Simulation summary

## Nd₂FeO₄ [I4/mmm, no. 139]
DFT-PBE results
max. atomic spin moment m_s: 3.052 μ_B

## Sr₂HfMnO₆ [P4/mmm, no. 123]
DFT-PBEsol results
remark: not the ground state
max. atomic spin moment m_s: 2.674 μ_B

## Mn₂STe [Pm, no. 6], ε_[100] = +0.75%, uniaxial
DFT-HSE06 results
max. atomic spin moment m_s: 4.278 μ_B

## Mn2IrPd [P4/mmm]
DFT-r2SCAN results
max. atomic spin moment m_s: 3.916 μ_B

## FeIrP [Amm2], -1% biaxial strain in the (001) plane
DFT-PBE results
max. atomic spin moment m_s: 2.359 μ_B
total energy per atom referenced to zero strain: 1.885 meV/atom
average in-plane stress (σ_xx + σ_yy)/2 (tensile > 0): -2.434 GPa

## VSe₂O₆ [P2₁/c, no. 14]
DFT-r2SCAN results
max. atomic spin moment m_s: 1.000 μ_B

## Ti₂VS₄Se₂ [P3m1, no. 156]
DFT-HSE06 results
max. atomic spin moment m_s: 1.231 μ_B

## Co3O4 [Fd-3m], -1.5% biaxial strain in the (111) plane
DFT-PBEsol results
remark: not the ground state
max. atomic spin moment m_s: 2.262 μ_B
average in-plane stress (σ_xx + σ_yy)/2 (tensile > 0): -5.442 GPa
observed: unstrained Co3O4 (spinel, Fd-3m): ordered moment = 3.26 μB (powder, for Co, 4.2 K, neutron diffraction)

## In4V2O7 [P-3m1]
DFT-r2SCAN results
max. atomic spin moment m_s: 0.000 μ_B

## spinel CdCr₂S₄ [Fd3̄m, no. 227]
DFT-HSE06 results
max. atomic spin moment m_s: 2.877 μ_B
observed: ordered moment = 3 μB (normal cubic spinel, single crystal, for Cr, 2 K, SQUID magnetometry)

## ScVBC [Pmmn, no. 59]
DFT-PBE results
max. atomic spin moment m_s: 0.000 μ_B

## Na₂Fe₂B₂O₇ [P3̄1c, no. 163]
PBE+U results
max. atomic spin moment m_s: 4.200 μ_B

## MnNi [Amm2, no. 38], ε_[010] = +3%, uniaxial
DFT-r2SCAN results
max. atomic spin moment m_s: 3.307 μ_B

## Hf₂Mn₃Al [P6₃/mmc, no. 194]
DFT-PBE results
max. atomic spin moment m_s: 0.000 μ_B

## BaCoGe₂ [Pnma, no. 62]
DFT-PBE results
max. atomic spin moment m_s: 0.000 μ_B

## VS₂, 2D slab
PBE+U results
max. atomic spin moment m_s: 1.100 μ_B

## MnS [R-3m], -1.2% biaxial strain in the (0001) plane
DFT-PBEsol results
max. atomic spin moment m_s: 3.911 μ_B
total energy per atom referenced to zero strain: 2.336 meV/atom
average in-plane stress (σ_xx + σ_yy)/2 (tensile > 0): -1.674 GPa
observed: unstrained MnS (α, Fm-3m): ordered moment = 5 μB (for Mn, 4.2 K)

## cubic perovskite SrRuO₃
DFT-PBEsol results
remark: doubtful
max. atomic spin moment m_s: 0.852 μ_B
observed: SrRuO3 (perovskite, Pnma): ordered moment = 1.4 μB (for Ru, neutron diffraction)

## Eu₂Pd₅AlSi₄ [Pmmm, no. 47]
PBE+U results
max. atomic spin moment m_s: 6.710 μ_B

## HCrO2 [Pnma]
DFT (LDA) results
max. atomic spin moment m_s: 2.933 μ_B

## CaNi₃Cr₄O₁₂ [Im3̄, no. 204]
DFT-r2SCAN results
max. atomic spin moment m_s: 2.580 μ_B

## Ca₃CoNb₂O₉ [P1, no. 1]
DFT-r2SCAN results
max. atomic spin moment m_s: 2.680 μ_B

## EuAg₅ [P6/mmm, no. 191], (0001)-plane biaxial strain: -0.5%
DFT-PBE results
max. atomic spin moment m_s: 6.607 μ_B
total energy per atom referenced to zero strain: 0.346 meV/atom
average in-plane stress (σ_xx + σ_yy)/2 (tensile > 0): -0.502 GPa

## La₂FeAlO₆ [P4/mmm, no. 123], at 8 GPa
DFT-PBEsol results
remark: doubtful
max. atomic spin moment m_s: 2.094 μ_B

## Co3GeSnS2 [R-3m]
HSEsol results
max. atomic spin moment m_s: 0.513 μ_B

## Li5V8O16 [P-1]
DFT-r2SCAN results
max. atomic spin moment m_s: 1.740 μ_B

## NdLiOS [P4/nmm, no. 129]
DFT-PBE results
max. atomic spin moment m_s: 3.004 μ_B

## Mg2CoO3F [Pnma]
DFT-r2SCAN results
max. atomic spin moment m_s: 2.920 μ_B

## Ag₂CoGeO₄ [Pc, no. 7]
PBE+U results
max. atomic spin moment m_s: 2.690 μ_B

## KNaNiF₄ [Fmm2, no. 42]
DFT-PBEsol results
max. atomic spin moment m_s: 1.582 μ_B

## LiNbO3-type MnSnO₃
DFT-PBE results
remark: not the ground state
max. atomic spin moment m_s: 4.324 μ_B

## VCrF₆, 2D slab
DFT-HSE06 results
max. atomic spin moment m_s: 2.894 μ_B